{"compound": "CaWO4", "space_group": "I41/a", "system": "(001) surface, 5.8 Å film", "method": "PBE", "E_vac − E_CBM [eV]": 3.28}
{"compound": "InAl4As4Sb", "space_group": "Imm2", "system": "(010) surface, 4.1 Å film", "method": "PBE", "E_vac − E_CBM [eV]": 3.48}
{"compound": "zincblende SiGe", "system": "(110) surface, 6.0 Å film with H-terminated surfaces", "method": "PBEsol", "E_vac − E_CBM [eV]": 3.26}
{"compound": "Sn4SeS3", "space_group": "Pm", "system": "sheet, 1 layer", "method": "rev-vdW-DF2", "remark": "doubtful", "E_vac − E_CBM [eV]": 3.52}
{"compound": "SnHfO4", "space_group": "Cmmm", "system": "(100) surface, 6.8 Å film", "method": "PBEsol", "E_vac − E_CBM [eV]": 5.97}
{"compound": "gallium arsenide (GaAs)", "system": "(110) surface, slab thickness = 6.0 Å", "method": "PBEsol", "E_vac − E_CBM [eV]": 4.86, "measured": "electron affinity 4.07 eV (single crystal, (110) face, photoelectric threshold minus gap)"}
{"compound": "α-SnO", "space_group": "P4/nmm", "system": "sheet, 4 layers", "method": "optB86b-vdW", "E_vac − E_CBM [eV]": 4.07, "measured": "SnO (P4/nmm): electron affinity 3.8 eV (printed film about 4 nm thick, UPS)"}
{"compound": "AlGa2B3N6", "space_group": "Cm", "system": "(010) surface, 12.9 Å film", "method": "SCAN", "remark": "doubtful: the cells may differ in a second way, such as a distortion that only some of them made, so their differences needn't come from the stated change", "E_vac − E_CBM [eV]": 2.96}
{"compound": "Al2SeS", "system": "neutral S vacancy in a sheet, 36-atom cell", "method": "PBE+D3", "E_vac − E_CBM [eV]": 4.31}
{"compound": "indium gallium nitride (InGa5N6)", "space_group": "P31m", "system": "(10-10) surface, slab thickness = 9.7 Å", "method": "HSE06@PBE", "E_vac − E_CBM [eV]": 4.14}
{"compound": "ZrPtS2Se2", "space_group": "Pm", "system": "sheet, 2 layers", "method": "r2SCAN", "remark": "doubtful", "E_vac − E_CBM [eV]": 4.80}
{"compound": "ZrSSe", "system": "nanosheet", "method": "HSEsol", "E_vac − E_CBM [eV]": 5.14}
{"compound": "hafnium titanium oxide (HfTiO4)", "space_group": "P21/m", "system": "(010) surface, slab thickness = 5.5 Å", "method": "PBE", "remark": "doubtful: the cell's symmetry or starting geometry may have kept it from a lower structure", "E_vac − E_CBM [eV]": 3.72}
{"compound": "ilmenite CdSnO3", "space_group": "R-3", "system": "(11-20) surface, slab thickness = 5.5 Å", "method": "PBEsol", "E_vac − E_CBM [eV]": 5.35}
{"compound": "GeSiO4", "space_group": "P-421m", "system": "(100) surface, slab thickness = 8.6 Å", "method": "vdW-DF-C09", "E_vac − E_CBM [eV]": 5.61}
{"compound": "rock-salt NaF", "space_group": "Fm-3m", "system": "(001) surface, 11.7 Å film", "method": "rSCAN", "E_vac − E_CBM [eV]": 0.76}
{"compound": "barium tantalum oxide (BaTa2O6)", "space_group": "Pbam", "system": "(100) surface, slab thickness = 12.2 Å", "method": "PBEsol", "E_vac − E_CBM [eV]": 3.21}
{"compound": "zincblende SiSn", "system": "(110) surface, 10.7 Å film with H-terminated surfaces", "method": "PBE", "E_vac − E_CBM [eV]": 3.61}
{"compound": "ScAlN2", "space_group": "P3m1", "system": "(11-20) surface, 5.0 Å film", "method": "LDA", "E_vac − E_CBM [eV]": 2.65}
{"compound": "SnGeO4", "space_group": "Cmmm", "system": "(010) surface, 6.6 Å film", "method": "PBE+D3", "E_vac − E_CBM [eV]": 6.60}
{"compound": "magnesium oxide (MgO)", "system": "(110) surface, slab thickness = 17.9 Å", "method": "PBE0@PBE", "E_vac − E_CBM [eV]": 1.90, "measured": "MgO (rocksalt, Fm-3m): electron affinity 0.85 eV (300 K)"}
{"compound": "MnCdPI", "space_group": "P3m1", "system": "(11-20) surface, 3.9 Å film", "method": "PBE", "E_vac − E_CBM [eV]": 4.07}
{"compound": "barium indium oxide (Ba3In2O6)", "space_group": "I4/mmm", "system": "(101) surface, slab thickness = 4.1 Å", "method": "rev-vdW-DF2", "E_vac − E_CBM [eV]": 3.43}
{"compound": "SnPtSe2S2", "system": "nanosheet", "method": "TPSS", "E_vac − E_CBM [eV]": 4.62}
{"compound": "potassium bismuth sulfide (KBiS2)", "space_group": "R-3m", "system": "(10-10) surface, slab thickness = 7.2 Å", "method": "PBE+D3", "E_vac − E_CBM [eV]": 4.13}
{"compound": "Sc2BiO4Br", "system": "(101) film, about 7 Å thick (on the ordered crystal's own axes), with Se for the outermost O", "method": "r2SCAN", "E_vac − E_CBM [eV]": 3.58}
{"compound": "Sc2TiSiO7", "space_group": "Cm", "system": "(010) surface, slab thickness = 13.2 Å", "method": "PBE", "E_vac − E_CBM [eV]": 2.56}
{"compound": "rock-salt SrSe", "space_group": "Fm-3m", "system": "(110) surface, 6.6 Å film", "method": "r2SCAN", "E_vac − E_CBM [eV]": 2.35, "measured": "SrSe (Fm-3m): electron affinity 1.77 eV (temperature dependence of conductivity and thermionic emission)"}
{"compound": "Al3PAs2", "space_group": "P3m1", "system": "(11-20) surface, slab thickness = 6.0 Å", "method": "PBE+D3", "E_vac − E_CBM [eV]": 5.05}
{"compound": "copper titanium sulfide (Cu4TiS4)", "space_group": "I-42m", "system": "(001) surface, slab thickness = 16.0 Å", "method": "PBE", "E_vac − E_CBM [eV]": 4.60}
{"compound": "AgGaSbCl", "space_group": "R3m", "system": "(11-20) surface, 4.4 Å film", "method": "PBE", "E_vac − E_CBM [eV]": 3.43}
{"compound": "β-Si3N4", "space_group": "P63/m", "system": "(0001) surface, 4.4 Å film", "method": "PW91", "E_vac − E_CBM [eV]": 4.63, "measured": "Si3N4 (amorphous): electron affinity 2.1 eV"}